DFT results

rock-salt AgBr (Fm-3m), based on the r2SCAN crystal structure | AFQMC, under hydrostatic pressure (remark: in a supercell of 8 atoms, carried to the infinite crystal by the RPA) | bulk modulus 49 GPa [lab value: bulk modulus 40.5 GPa (300 K)]
B1 LiCl | r2SCAN+D4 | bulk modulus 36 GPa [lab value: bulk modulus 31.8 GPa (adiabatic)]